1. Na₃ClI₂ (P3̄m1, no. 164): HSE06 calculated band gap 4.34 eV
2. alpha′-Ag₃In (Pm3̄m, no. 221), (111) slab, 14.7 Å thin film: r2SCAN+SOC calculated band gap 0.00 eV
3. Pb2Cd3HgSe2Te4 (Cm): LAK calculated band gap 1.26 eV
4. LiAgS (P4₂/mmc, no. 131): HSE06 calculated band gap 1.31 eV
5. V2NbBC2 (P3m1): r²SCAN calculated band gap 0.00 eV
6. Sr₂VO₄, (001) thin film, approximately 13 Å thick, with Pb on the outermost Sr sites: LDA calculated band gap 0.00 eV
7. Co₂Ni₂Cu (R3̄m, no. 166), (101̄1) slab, 4.2 Å thin film: r2SCAN+rVV10 calculated band gap 0.00 eV
8. Ca3NAs (Pnma): PBEsol+D3 calculated band gap 0.86 eV
9. PbSiGe2 (R3m), (11-20) surface, 8.3 Å film: PBE+rVV10L calculated band gap 0.00 eV
10. GaAl₂P₂As (Imm2, no. 44), (010) slab, 11.7 Å thin film: PBEsol calculated band gap 0.94 eV
11. B11 ZrAg (P4/nmm), (110) surface, 7.3 Å film: LDA calculated band gap 0.00 eV
12. Mg₆SiGe₂ (Immm, no. 71), (100) slab, 9.1 Å thin film: HSE06 calculated band gap 0.85 eV
13. GeBi₂S₂Te₂ (R3m, no. 160), two-dimensional (2D) nanosheet, 1L: rVV10 calculated band gap 0.77 eV
14. SnSi₂ (Imma, no. 74), (100) slab, 4.0 Å thick hydrogen-passivated film: r²SCAN calculated band gap 1.60 eV
15. NaMo₃Se₃ (P6₃/m, no. 176), (0001) slab, 4.5 Å thin film: PBEsol calculated band gap 0.00 eV
16. bcc chromium: vdW-DF2 calculated band gap 0.00 eV [lab value: band gap 0 eV (a metal, no gap)]
17. ordered Si₀.₂₅Ge₀.₇₅O₂ (P3, no. 143): WC calculated band gap 3.45 eV
18. orthorhombic tantalum(V) nitride: PBEsol calculated band gap 1.14 eV
19. InTe (indium monotelluride) (P6̄m2, no. 187): PBE+D3 calculated band gap 0.23 eV [lab value: InTe (I4/mcm): band gap 0.22 eV (polycrystal, optical absorption)]
20. zinc-blende ZnTe: HSE06 calculated band gap 2.07 eV [lab value: band gap 2.26 eV]
21. ordered Ga₀.₇₅Al₀.₂₅As (Cm, no. 8), (010) slab, 9.9 Å thin film: r²SCAN calculated band gap 1.64 eV [lab value: Ga0.75Al0.25As (alloy, F-43m): band gap 1.81 eV (film, 300 K, direct, reflectivity)]
22. Ga4AlSb5 (Cm): PBE calculated band gap 0.00 eV [lab value: Al0.2Ga0.8Sb (alloy, F-43m): band gap 0.94 eV (300 K, cast ingot, p-type 8.6e17 to 2.8e18 cm-3, optical)]
23. CdGeO₃ (cadmium metagermanate) (R3̄c, no. 167): PBEsol calculated band gap 1.11 eV
24. Pb₃SSeTe (P3m1, no. 156), (112̄0) slab, 4.4 Å thin film: PBE calculated band gap 1.55 eV